[optB88-vdW] InNbO4 [F-43m]: volume = 30 Å³/atom; vs lab value: InNbO4 (P2/c): volume 11.96 Å³/atom (diffraction)
[optB88-vdW] Pd3In [#221], +2% uniaxial deformation along [001]: volume = 17 Å³/atom
[r2SCAN+rVV10] ZrZnAl2 [#65]: volume = 17 Å³/atom
[PET-OMAD-S (machine-learned potential)] GeSe2 [#136]: volume = 23 Å³/atom
[PET-OMAD-S (machine-learned potential)] InGa3P3As [Cm]: volume = 22 Å³/atom
[GAM] FeCu4In [#216] (remark: not the ground state): volume = 15 Å³/atom
[DFT-r2SCAN] Sr2OsGa [#160]: volume = 33 Å³/atom
[r2SCAN+D3(BJ)] chalcopyrite ZnGeAs2, +3.6% biaxial strain parallel to (110): volume = 23 Å³/atom; vs lab value: unstrained ZnGeAs2 (I-42d): volume 22.40 Å³/atom (diffraction)
[optB88-vdW] rock-salt ScN, +1.5% biaxial strain parallel to (110): volume = 12 Å³/atom; vs lab value: unstrained ScN (Fm-3m): volume 11.46 Å³/atom (diffraction)
[BEEF-vdW] CaPtAl2 [#160]: volume = 22 Å³/atom
[DFT-r2SCAN] Ag4Hg2Si2Te5Se3 [#1]: volume = 29 Å³/atom
[DFT-r2SCAN] Sn4Te5 [#87]: volume = 33 Å³/atom
[DFT-HSE06] La2NCl [#166]: volume = 22 Å³/atom
[DFT-r2SCAN] Ni4Ga3Ge [#123]: volume = 12 Å³/atom
[PET-MAD-S 1.6 (machine-learned potential)] TiNb3Pd8 [#71]: volume = 16 Å³/atom
[MACE-MPA-0 (machine-learned potential)] ZrPtGe [#216], pressure: 6 GPa: volume = 19 Å³/atom; vs lab value: ZrPtGe (Pnma) at ambient pressure: volume 16.91 Å³/atom (295 K, diffraction)